| compound | space group | system | theory | remark | result | measured |
|---|---|---|---|---|---|---|
| InGeTe3 | P-31m, No. 162 | - | r²SCAN+rVV10 | without LO-TO splitting | highest-frequency Γ mode without LO–TO splitting 286 cm-1 | - |
| ZrW3N4 | Pm-3m, No. 221 | - | r²SCAN | - | enthalpy of formation -0.26 eV per atom | - |
| CaFe2O4-type SrY2O4 | - | temperature: 600, mass of: Sr, mass: 137.3 | Boltzmann equation in r²SCAN, with Sr's mass set to 137.3 | - | Tr(κph)/3 at T = 600 K from the phonon Boltzmann equation at the r2SCAN level, with one atomic species assigned a different mass 2.14 W m-1 K-1; phonon thermal conductivity κph in the highest-κ direction at 600 K, from the Boltzmann equation with r2SCAN and a modified mass for one element 3.35 W m-1 K-1; κ_lat along the lowest-conductivity axis (T = 600 K, BTE, r²SCAN, mass of one atomic species changed) 1.44 W m-1 K-1; lattice thermal conductivity anisotropy κ_max/κ_min at 600 K with one element's mass changed (BTE, r2SCAN) 2.32; isotopically pure average lattice thermal conductivity at 600 K (r2SCAN, BTE, one element's mass changed) 2.14 W m-1 K-1; mean phonon Γ/ω at 600 K (r2SCAN BTE, atomic mass of one species altered) 5.55 % | - |
| BaCu2GeS4 (10-12) surface | P3_121, No. 152 | - | r²SCAN | - | surface energy σ 0.54 J m⁻² | - |
| L10 NiPt | - | - | r²SCAN+rVV10 | - | modulus of rigidity (G) 105 GPa; elastic modulus (E) 276 GPa | - |
| Co2AlO4 | Imma, No. 74 | - | r²SCAN with the gap of HSE06, with independent particles | - | film extinction coefficient at 365 nm 0.35; film refractive index at 365 nm 2.79 | - |
| alpha-quartz BeF2 | - | - | r²SCAN | - | bulk modulus B0 24 GPa | BeF2 (amorphous): bulk modulus 19 GPa (adiabatic) |
| Cs2Mo3O10 | C2/c | - | Meep, on r²SCAN with the gap of HSE06 | - | efficiency η of a metalens zone (λ = 532 nm) 21.7 % | - |
| CaCdF4 | I4_1/amd, No. 141 | - | r²SCAN+rVV10 | - | cell volume per atom 13.1 Å^3/atom | - |
| ordered GaSe0.75S0.25 | P2_1/m, No. 11 | temperature: 600, bands: hse06, carriers: holes, doping: 19 | r²SCAN's bands fitted to HSE06's (with spin-orbit coupling) | - | electronic band gap used (HSE06 hybrid functional, spin-orbit effects included) 1.99 eV | - |
| Mg4TeSe3 | R3m | - | r²SCAN | - | cell volume per atom 28.1 Å^3/atom | - |
| Nd4OS4Cl2 | Cmc21 | - | HSE | 4f levels left out | calculated VBM–CBM gap 3.78 eV | - |
| ThOTe | P4/nmm, No. 129 | - | HSEsol | - | calculated Eg (direct) 0.64 eV; calculated Eg^SOC 0.24 eV; calculated density 9.91 g/cm3; ΔE vs. competing phases -93 meV per atom | optical gap 1.45 eV (at an unstated temperature, by optical absorption, on a single crystal), density 9.72 g/cm³ (PbFCl type, X-ray density, X-ray diffraction) |
| HgSnAs2 | I-42d, No. 122 | temperature: 300, grain: 20 | Boltzmann equation in PBEsol | - | mean frequency-normalised phonon broadening at room temperature from Boltzmann transport with the PBEsol functional 2.00 %; relative contribution of phonon coherences to the lattice thermal conductivity at room temperature (BTE, PBEsol) 5.35 % | - |
| AlVO3 | R-3, No. 148 | temperature: 300 | HSE | without scattering by spins | highest principal lattice thermal conductivity at room temperature from the Peierls–Boltzmann equation with the HSE06 hybrid functional 22.76 W m-1 K-1; HSE06-BTE average κ_lat at room temperature with no isotope scattering 21.62 W m-1 K-1; κ_lat (a axis, 300 K, HSE06 BTE) 21.02 W m-1 K-1; HSE06 phonon thermal conductivity in the b direction at room temperature from Boltzmann transport theory 21.02 W m-1 K-1; lattice part of the thermal conductivity parallel to c at room temperature (Boltzmann transport theory, HSE06 hybrid DFT) 22.76 W m-1 K-1 | - |
| Sr2Sc2Ge2O | I4/mmm, No. 139 | - | HSE | - | enthalpy of formation -1.51 eV per atom | - |
| chalcopyrite-type ZnSiP2 | - | - | HSE | - | calculated Eg (direct) 1.96 eV | smallest direct gap 2.98 eV (chalcopyrite, A transition, pseudodirect material) |
| MgSiO3 | Pbcn | - | Meep, on r²SCAN with the gap of HSE06 | - | WGP extinction ratio at 193 nm 0.1 dB; TM transmittance of the wire-grid polarizer at 193 nm 97 % | - |
| Li2Se2 | P6_3/mmc, No. 194 | - | HSE | - | calculated VBM–CBM gap 1.04 eV | - |
| Mg6InGa3 | P21/m | - | r²SCAN, from the Fermi surface | - | directionally averaged Drude plasma energy 5.92 eV | - |
| ordered Cs0.5K0.5ClO4 | R-3m, No. 166 | - | r²SCAN | - | bulk modulus B0 16 GPa | - |
| SnGeO4 | Cmmm | - | r²SCAN with independent particles and HSE06's gap, at long wavelengths | - | static birefringence Δn (IPA) 0.077; independent-particle refractive index in the long-wavelength limit 1.94 | - |
| chalcopyrite ZnSnP2 | I-42d | - | HSE | - | net magnetization 0.00 μB per atom | - |
| KNdMnWO6 | P2_1, No. 4 | - | r²SCAN+U | - | modulus of rigidity (G) 59 GPa; elastic modulus (E) 153 GPa | - |